DFT-PBEsol gives BC8 carbon a calculated max. energy gap near EF of 2.283 eV and a calculated energy gap between occupied and unoccupied states of 2.283 eV. Experiment gives C (diamond, Fd-3m) a band gap of 5.47 eV.
DFT (LDA) predicts that neutral Cu at an interstitial site in orthorhombic Si₄C₃Ge (Pmm2, no. 25) (simulation box of 32 atoms) has a DOS within ~0.4 eV of EF of 0.096 states/eV per atom.